Computed values

## hexagonal SiGe (No. 194)
r2SCAN+rVV10 results
remark: doubtful
mean density of states in a window of roughly ±0.2 eV centred on EF: 0.317 states/eV per atom

## FeSbS2Se2 (P-6m2)
rVV10 results
remark: not the ground state
mean density of states in a window of roughly ±0.2 eV centred on EF: 0.565 states/eV per atom
spin polarisation in the vicinity of the Fermi level: -30.73 %
largest atomic spin magnetic moment: 1.977 μB

## ZrN (Fm-3m), on the lattice of TiN
GGA-PBEsol results
mean density of states in a window of roughly ±0.2 eV centred on EF: 0.255 states/eV per atom
Fermi-surface average of vF: 12.35 10⁵ m/s
G_Hill: 257.5 GPa
Young's modulus (Voigt–Reuss–Hill average): 685.2 GPa
single-crystal elastic constant C11: 1521 GPa
single-crystal elastic constant C12: 249.7 GPa
lab value: unstrained ZrN (NaCl type, Fm-3m): shear modulus 159 GPa; unstrained ZrN (fcc, Fm-3m): Young's modulus 510 GPa

## C54 titanium disilicide, +1% uniaxial deformation along [001]
vdW-DF-C09 results
mean density of states in a window of roughly ±0.2 eV centred on EF: 0.376 states/eV per atom

## WTiTe4, two-dimensional structure
r2SCAN+rVV10 results
mean density of states in a window of roughly ±0.2 eV centred on EF: 0.725 states/eV per atom

## monoclinic BaNi2As2 (No. 12), +0.8% equibiaxial strain in (001)
r²SCAN results
mean density of states in a window of roughly ±0.2 eV centred on EF: 0.657 states/eV per atom

## L12 Pt3Pb (No. 221)
rVV10 results
mean density of states in a window of roughly ±0.2 eV centred on EF: 0.298 states/eV per atom

## TiWSi4 (Amm2), -3.6% uniaxial strain along [001], other dimensions held
r²SCAN results
mean density of states in a window of roughly ±0.2 eV centred on EF: 0.459 states/eV per atom
elastic strain energy: 15.55 meV per atom
σ (uniaxial, tension positive): -10.59 GPa

## L12 Pt3Ga
GGA-PBE results
mean density of states in a window of roughly ±0.2 eV centred on EF: 0.628 states/eV per atom
Fermi-surface average of vF: 3.546 10⁵ m/s

## Co3PdTe4 (P2/m)
GGA-PBE results
remark: doubtful
mean density of states in a window of roughly ±0.2 eV centred on EF: 0.929 states/eV per atom

## 1T-VTe2 (P-3m1)
DFT-LDA results
mean density of states in a window of roughly ±0.2 eV centred on EF: 0.734 states/eV per atom
Fermi-surface average of vF: 3.060 10⁵ m/s
spin polarisation in the vicinity of the Fermi level: 0.36 %
largest atomic spin magnetic moment: 0.712 μB

## HfSTe (P3m1), +1% uniaxial strain along [11-20]
PBE+D3(BJ) results
mean density of states in a window of roughly ±0.2 eV centred on EF: 0.209 states/eV per atom
Fermi-surface average of vF: 3.766 10⁵ m/s
elastic strain energy: 0.578 meV per atom
σ (uniaxial, tension positive): 0.896 GPa

## tetragonal FeO (iron monoxide) (No. 131)
r²SCAN results
remark: not the ground state
mean density of states in a window of roughly ±0.2 eV centred on EF: 0.723 states/eV per atom
Fermi-surface average of vF: 2.222 10⁵ m/s
spin polarisation in the vicinity of the Fermi level: -41.10 %
largest atomic spin magnetic moment: 2.201 μB
lab value: FeO (Fm-3m): ordered moment 4.03 μB (for Fe, for the composition Fe₀.₉₉O, at 8 K, by neutron diffraction, on a powder)

## tetragonal LaCu2Sn2 (No. 129)
LAK results
remark: doubtful: the k-mesh, or the interpolation on it, may be too coarse
mean density of states in a window of roughly ±0.2 eV centred on EF: 0.310 states/eV per atom

## Ga3Ge2 (R-3m)
rev-vdW-DF2 results
mean density of states in a window of roughly ±0.2 eV centred on EF: 0.448 states/eV per atom

## tetragonal CaLaSn6 (No. 123), +2% equibiaxial strain in (110)
GGA-PBE results
mean density of states in a window of roughly ±0.2 eV centred on EF: 0.494 states/eV per atom

## orthorhombic RuNiCu (No. 42), at a pressure of 15 GPa
GGA-PBE results
mean density of states in a window of roughly ±0.2 eV centred on EF: 1.296 states/eV per atom
Fermi-surface average of vF: 2.820 10⁵ m/s

## hexagonal MgFeGe (No. 189)
GGA-PBE results
mean density of states in a window of roughly ±0.2 eV centred on EF: 0.714 states/eV per atom
spin polarisation in the vicinity of the Fermi level: -44.87 %
largest atomic spin magnetic moment: 2.092 μB

## hexagonal CoRhAl6 (No. 187)
RPBE results
mean density of states in a window of roughly ±0.2 eV centred on EF: 0.213 states/eV per atom

## PdCuSnBi (Pmm2)
GGA-PBE results
mean density of states in a window of roughly ±0.2 eV centred on EF: 0.472 states/eV per atom

## hexagonal MnB2 (manganese diboride) (No. 191), [11-20], [0001] shear strain component = +4.5%
GGA-PBE results
remark: not the ground state
mean density of states in a window of roughly ±0.2 eV centred on EF: 0.320 states/eV per atom
Fermi-surface average of vF: 4.730 10⁵ m/s
spin polarisation in the vicinity of the Fermi level: 1.55 %
largest atomic spin magnetic moment: 1.816 μB
elastic strain energy: 6.366 meV per atom
σ_shear: 6.013 GPa
lab value: unstrained MnB2 (P6/mmm): ordered moment 2.6 μB (powder, for Mn, neutron diffraction)

## Fe2SSe (P4/nmm), +3% biaxial strain in the (001) plane
PW91 results
remark: doubtful
mean density of states in a window of roughly ±0.2 eV centred on EF: 0.632 states/eV per atom

## tetragonal Mn5Co3Pt2 (No. 123)
GGA-PBEsol results
mean density of states in a window of roughly ±0.2 eV centred on EF: 0.852 states/eV per atom
spin polarisation in the vicinity of the Fermi level: 57.04 %
largest atomic spin magnetic moment: 3.706 μB

## trigonal AlVC2 (No. 156), +1% equibiaxial strain in (0001)
TPSS results
mean density of states in a window of roughly ±0.2 eV centred on EF: 0.224 states/eV per atom

## BaAl4 (I4/mmm), -1.5% uniaxial strain along [001]
r²SCAN results
mean density of states in a window of roughly ±0.2 eV centred on EF: 0.271 states/eV per atom
elastic strain energy: 1.725 meV per atom
σ (uniaxial, tension positive): -1.462 GPa

## rhombohedral GaNbS4 (No. 166)
MS2 results
mean density of states in a window of roughly ±0.2 eV centred on EF: 0.360 states/eV per atom

## bct Sn (I4/mmm)
PBE+D3(BJ) results
mean density of states in a window of roughly ±0.2 eV centred on EF: 0.549 states/eV per atom
Fermi-surface average of vF: 15.28 10⁵ m/s
G_Hill: 11.29 GPa
Young's modulus (Voigt–Reuss–Hill average): 31.51 GPa
single-crystal elastic constant C11: 55.12 GPa
single-crystal elastic constant C12: 45.49 GPa
lab value: Sn (tetragonal (white tin), I41/amd): Young's modulus 53 GPa; Sn (tetragonal, I41/amd): shear modulus 18.4 GPa

## Hf2Zr2C3N (R-3m), -1% biaxial strain in the (0001) plane
GGA-PBEsol results
mean density of states in a window of roughly ±0.2 eV centred on EF: 0.164 states/eV per atom
elastic strain energy: 4.464 meV per atom
mean in-plane stress σ∥ (positive = tensile): -5.710 GPa

## tetragonal InGa2PBi2 (No. 119), biaxially strained by +3% in the (001) plane, cell otherwise fixed
rev-vdW-DF2 results
mean density of states in a window of roughly ±0.2 eV centred on EF: 0.174 states/eV per atom

## cubic PdFe (No. 221)
GGA-PBEsol results
remark: not the ground state
mean density of states in a window of roughly ±0.2 eV centred on EF: 1.468 states/eV per atom
Fermi-surface average of vF: 2.757 10⁵ m/s
spin polarisation in the vicinity of the Fermi level: -84.63 %
single-crystal elastic constant C11: 126.8 GPa
single-crystal elastic constant C12: 209.9 GPa
single-crystal elastic constant C44: 82.65 GPa

## BaZn2PAs (P4mm)
BLYP results
mean density of states in a window of roughly ±0.2 eV centred on EF: 0.041 states/eV per atom

## orthorhombic TiMo (No. 65), [100], [010] shear strain component = +3.6%
GGA-PBE results
mean density of states in a window of roughly ±0.2 eV centred on EF: 1.225 states/eV per atom
Fermi-surface average of vF: 4.314 10⁵ m/s
elastic strain energy: 3.037 meV per atom
σ_shear: 1.784 GPa